Simulation summary

| crystal | symmetry | system | experimental value | theory | remark | result |
|---|---|---|---|---|---|---|
| Si: silicon with 2 B and 1 N added, and 2 Si removed, in charge state −1, structure 3faf3a | - | - | - | PBEsol | - | ΔE vs. initial structure -0.43 eV |
| La5Tl3 | I4/mcm | - | - | PBE | - | formation energy per atom -0.4 eV atom⁻¹ |
| HoIrSi | Pnma | - | volume = 17.55 Å³/atom (diffraction) | r2SCAN | - | mean atomic volume 18 A^3/atom |
| MgCu | Pm-3m, No. 221 | - | - | r2SCAN | - | formation energy per atom -0.1 eV atom⁻¹ |
| Ca3Be4Zn2As6 | C2/c, No. 15 | - | - | HSE06 | - | calculated electronic band gap 1.2 eV |
| dihafnium sulfide(0001) slab | P6_3/mmc, No. 194 | - | - | PET-MAD, on a structure that it relaxed and DFT didn't | - | ΔE_ads of H* (MLFF energy, MLFF-optimised geometry) -1.14 eV |
| CsLiY2O4 | R3m | element: Li, temperature: 600, vacancies: 2 | - | PET-MAD corrected by r2SCAN, by classical dynamics | - | base-10 logarithm of the lithium tracer diffusivity D* (or its upper bound) at 600 K and 2% vacancies on the Li sublattice, by MD using a DFT-corrected machine-learning potential -5.21 cm²/s; base-10 logarithm of the partial ionic conductivity of lithium at 600 K with 2% of Li sites unoccupied (value or upper bound) -0.69 log₁₀ of S/cm; activation energy of lithium self-diffusion with 2% vacancies on the lithium sublattice from molecular dynamics with a DFT-corrected interatomic potential 0.24 eV |
| TaRhGe | Pnma, No. 62 | - | - | r2SCAN | - | crystal density 12.95 g cm⁻³; energy relative to the most stable decomposition products 27 meV/atom; cohesive energy 6.35 eV atom⁻¹; electronic density of states at the Fermi level N(EF) 0.17 per eV per atom |
| H\|Ge2Si1\|H at −0.98% strain with 6×10¹² electrons per cm² | - | - | - | LDA (charged gate) | - | Stark shift ΔEg 26 meV; gate voltage 1.33 V; capacitance-equivalent SiO₂ thickness 1.80 nm |
| TaC/HfO2/SiO2 stack (t_HfO2 = 1.8 nm, t_SiO2 = 0.7 nm) with 1 cap-plane Ti and 2 oxygen-plane N atoms | - | - | - | PBEsol rigid separation | - | W_sep 6.16 J/m² |
| NdNi2Sn2 | P4/nmm | - | - | r2SCAN | 4f moments left out | magnetic moment 0.0 μB/atom |
| Cu2O:Sr (N_Sr = 10^16 cm⁻³, T_growth = 800 °C, anion share = 0.25) | - | - | - | r2SCAN | - | log10 of the compensating charge density in e/cm³ 15.54 |
| BaCuSb | P63/mmc | - | - | r2SCAN | - | formation energy per atom -0.8 eV atom⁻¹ |
| KNdBe4P4 | P-3m1, No. 164 | - | - | r2SCAN | - | formation energy per atom -0.7 eV atom⁻¹ |
| V2AlB5 | R-3m | - | - | r2SCAN | - | mean atomic volume 8 A^3/atom |
| La2RhPd | Amm2 | (001) surface | - | RPBE | - | ΔE_N (RPBE) -0.40 eV |